{"compound": "LuAuH", "space_group": "P-6m2", "method": "DFT-r2SCAN", "mass density [g/cc]": 12.63, "E_compound − E_competing phases [meV atom⁻¹]": 263, "E_coh [eV/atom]": 3.94, "density of states at the Fermi level [per eV per atom]": 0.45}
{"compound": "half-Heusler SnAuMg", "method": "DFT-PBEsol", "ρ(300 K) for 8 nm × 8 nm wire [μΩ cm]": 19.8}
{"compound": "cubic In2Pt", "space_group": "Fm-3m, no. 225", "method": "phonons alone in PBEsol, at 300 K", "electron mean free path λ (300 K) [nm]": 17.3}
{"compound": "orthorhombic cesium molybdate", "method": "DFT-r2SCAN", "mass density [g/cc]": 4.35, "E_compound − E_competing phases [meV atom⁻¹]": -165, "E_coh [eV/atom]": 4.91, "observed": "density 4.38 g/cm³ (orthorhombic, 298 K)"}
{"compound": "YRh2", "space_group": "Fd-3m", "method": "DFT-PBEsol", "ρ(300 K) for 8 nm × 8 nm wire [μΩ cm]": 45.1}
{"compound": "orthorhombic SnTc3As6", "space_group": "Cmce, no. 64", "method": "r²SCAN+rVV10", "remark": "without LO-TO splitting", "maximum zone-center phonon frequency (no LO-TO splitting) [cm⁻¹]": 328}
{"compound": "PoO2", "space_group": "Fm-3m", "method": "DFT-r2SCAN", "calculated band gap E_g [eV]": 1.95}
{"compound": "trigonal Al5Si5C6N4", "space_group": "P3m1, no. 156", "method": "DFT-r2SCAN", "ΔE_f [eV/atom]": -0.74}
{"compound": "defect chalcopyrite cadmium gallium telluride", "space_group": "I-4, no. 82", "method": "DFT-r2SCAN", "average volume per atom [Å3/atom]": 32.8, "observed": "volume 31.32 Å³/atom (diffraction)"}
{"compound": "LiYS2", "space_group": "P3m1", "method": "DFT-r2SCAN", "largest principal effective mass of holes [m0]": 4.19, "energy separation to the next band at the valence band maximum [eV]": 0.00, "min[E_CB2(k) − E_CB1(k)] for k near the CBM [eV]": 2.05, "minimum splitting between the top two valence bands near the VBM [eV]": 0.00, "abs(E_c↑ − E_c↓) [eV]": 0.00, "energy separation between the VBM and the opposite-spin valence band edge [eV]": 0.00}
{"compound": "HgCdSiTe4", "space_group": "P-421m", "method": "DFT-r2SCAN", "mass density [g/cc]": 5.81, "E_compound − E_competing phases [meV atom⁻¹]": 10, "E_coh [eV/atom]": 2.44}
{"compound": "hafnium indium carbide MAX phase", "method": "DFT-PBEsol", "ΔE_f [eV/atom]": -0.77}